DFT results

Formula, Symmetry, Case, experimental value, Theory, Remark, Theoretical band gap Eg [eV]
SrTiF6, R-3, -, -, DFT-LDA, -, 4.79
AgTlGeF6, P312, "-4.5% (0001) biaxial strain, out-of-plane dimension fixed", -, r2SCAN meta-GGA, -, 3.50
ZnCd3Al4As4O4, P1, -, -, GW (G₀W₀@r2SCAN), -, 1.29
silver oxide Ag2O3, Fdd2, "biaxial ε∥ = -3%, (100) plane", -, optB88-vdW, doubtful: it relaxed to a cell whose proportions differ from the given one's by over 8%, 0.36
potassium calcium indium bromide KCa2InBr6, R3, -, -, HSE06 hybrid DFT, -, 4.41
B1 PbTe, -, uniaxial strain ∥ [111]: +2.4%, "unstrained PbTe (cubic, Fm-3m): band gap 0.31 eV (298 K)", GGA-PBEsol, -, 0.44
rubidium sodium hydride Rb4NaH5, R-3m, -, -, GW (G₀W₀@r2SCAN), -, 5.27
PbSb2O6-type CaSb2O6, P-31m, "biaxial ε∥ = -3%, (0001) plane", "unstrained CaSb2O6 (layered structure, P-31m): band gap 3.6 eV", GGA-PBEsol, -, 3.38
Sc4AsSe3, Cmmm, "biaxial ε∥ = +3%, (001) plane", -, HSE06 hybrid DFT, -, 0.00
AlCl2I, C2/m, -, -, evGW0@r2SCAN, -, 6.79
Ba2HgO2Cl2, C2/m, fixed Sr2HgO2Cl2 cell, -, evGW@r2SCAN, -, 6.43
copper bismuth sulfide Cu3BiS4, P-43m, -, -, r2SCAN meta-GGA, -, 0.00
Pb2Zn2SSe3, R3m, -, -, r2SCAN+rVV10, -, 0.60
zinc hafnium tin oxide Zn4Hf3SnO12, P-1, -, -, GGA-PBEsol, -, 2.50
L12 Au3Ni, Pm-3m, -, -, r2SCAN meta-GGA, -, 0.00
In2SnGeAs2, P1, -, -, WC, -, 0.00
LiInF4, Cmmm, on the lattice of LiGaF4, -, HSE12, -, 7.63
monoclinic SrC2, -, -, -, optB88-vdW, -, 2.09
CsBr3, P-1, -, -, GW (G₀W₀@PBE), -, 4.17
wurtzite-stannite MgCu2SiS4, -, "biaxial ε∥ = +1%, (001) plane", "unstrained MgCu2SiS4 (Pmn21): optical gap 3.2 eV (at an unstated temperature, by diffuse reflectance)", HSE06 hybrid DFT, -, 3.04
tungsten ruthenium oxide WRu3O8, Immm, -, -, HSE12s+SOC, doubtful, 0.25
FeSeS, Pmn21, applied [010]–[001] shear of +0.75%, -, revTPSS, -, 0.74
aluminum tungsten oxide Al6WO12, R-3, -, -, r2SCAN meta-GGA, -, 3.56
c-BN, -, uniaxial strain ∥ [111]: +3.6%, "unstrained BN (cubic, F-43m): band gap 6.4 eV", DD-RSH-CAM, -, 6.56